Calculated properties

GGA-PBEsol run on TaNb2C3 (space group P-3m1) finished: cell volume per atom = 11 A^3/atom
MACE-MPA-0 (machine-learned potential) run on MoNiP2 (space group P63/mmc) finished: cell volume per atom = 13 A^3/atom
r²SCAN+D3(BJ) run on Bi2S3 (space group R-3m) finished: cell volume per atom = 26 A^3/atom; vs lab value: Bi2S3 (Pnma): volume = 25.11 Å³/atom (diffraction)
GGA-PBEsol run on Ga4In2P3As3 (space group Cm) finished: cell volume per atom = 23 A^3/atom
GGA-PBEsol run on vacancy-ordered double perovskite SnRb2Cl6 finished: cell volume per atom = 28 A^3/atom; vs lab value: volume = 28.94 Å³/atom (diffraction)
RPBE run on SnZrSi2O8 (space group Immm) finished: cell volume per atom = 11 A^3/atom
PET-MAD-S 1.6 (machine-learned potential) run on WTeMo2O12 (space group Imm2) finished: cell volume per atom = 14 A^3/atom
GGA-PBEsol run on Fe2CoO4 (space group Fd-3m) finished: cell volume per atom = 9 A^3/atom
DFT-LDA run on HfCl4 (space group P2/c) finished: cell volume per atom = 24 A^3/atom; vs lab value: volume = 27.35 Å³/atom (diffraction)
DFT-LDA run on SnZrSrBaO6 (space group Pmmm) finished: cell volume per atom = 14 A^3/atom
PET-OMat-S (machine-learned potential) run on Hg2Cd4SeS5 (space group P3m1) finished: cell volume per atom = 27 A^3/atom
PET-MAD-S 1.6 (machine-learned potential) run on Al3Ga2PAs4 (space group I-4m2) finished: cell volume per atom = 22 A^3/atom